Simulation summary

Na2Cu4S3 (space group C2/m, No. 12) (-1.2% (010) biaxial strain) was studied in DFT-r2SCAN, where its cell parameter a equals 15.78 Å, its length of lattice vector b equals 3.824 Å, its unit-cell edge length c equals 10.07 Å, its D_calc equals 4.551 g/cm³, its avg. NN distance rNN equals 2.391 Å and its smallest first-neighbour distance of copper equals 2.248 Å. Measurements on Na2Cu4S3 (C2/m) find a = 15.63, b = 3.86, c = 10.33 Å (diffraction, on the paper's own axes). Measurements on unstrained Na2Cu4S3 (Ag4K2S3 type, C2/m) find a density of 4.45 g/cm³ (single crystal, directly measured density).
Within DFT-r2SCAN, ordered In0.25Sc0.75N (space group Pmm2, No. 25) (remark: doubtful) is found to have a hole effective mass (harmonic mean over directions) of 0.751 m_0.
Within DFT-PBEsol, CaPbTi2O6 (space group P4/mmm, No. 123) is found to have a D_calc of 6.255 g/cm³, an avg. NN distance rNN of 2.085 Å, a cell parameter a of 3.875 Å, a unit-cell edge length c of 7.761 Å and an average distance from the Ti site to its 6 nearest neighbors of 1.939 Å.
Within DFT-r2SCAN, hexagonal diamond Si (space group P63/mmc) (remark: without LO-TO splitting) is found to have a highest phonon wavenumber at q = 0 (without LO–TO splitting) of 514 cm-1. In experiments on Si (P63/mmc), the highest zone-centre phonon is 516 cm⁻¹ (4-layer polytype, powder, Raman at room temperature).
SnSi5C3Ge3 (space group P3m1, No. 156) (uniaxial strain ∥ [0001]: -0.5%) was studied in PET-MAD-S 1.6 (machine-learned potential), where its average volume per atom equals 16.3 Å^3/atom.
ordered ZnS0.2Te0.8 (space group R3m, No. 160) was studied in PET-OMat-S (machine-learned potential) (remark: without LO-TO splitting), where its highest phonon wavenumber at q = 0 (without LO–TO splitting) equals 288 cm-1.
Within PBE+D3(BJ), ordered AlP0.5As0.5 (space group R3m, No. 160) is found to have an average volume per atom of 21.8 Å^3/atom.
Within PET-MAD-S 1.6+D3(BJ) (machine-learned potential), Li2PNbS6 (space group R3, No. 146) (uniaxial strain ∥ [1-100]: +2%) is found to have an average volume per atom of 21.0 Å^3/atom.
Within WC, MgGeN2 (space group R-3m, No. 166) is found to have a θD^el of 818.0 K.
CrB-type CaSi (uniaxially strained by -3% along [010], zero transverse strain) was studied in AM05, where its density of states N(E) averaged over approximately EF ± 0.2 eV equals 0.430 states/eV per atom and its average vF equals 3.500 10⁵ m/s.
Within DFT-PBEsol, simple cubic BaBiO3 (relaxed from the R32 structure) is found to have a density of states N(E) averaged over approximately EF ± 0.2 eV of 0.162 states/eV per atom and an energy relative to the Fm-3m phase of 0.54 meV/atom.
SbI3 (space group P6_3, No. 173) was studied in revTPSS, where its average volume per atom equals 46.3 Å^3/atom. Measurements on SbI3 (R-3) find a volume of 42.20 Å³/atom (diffraction).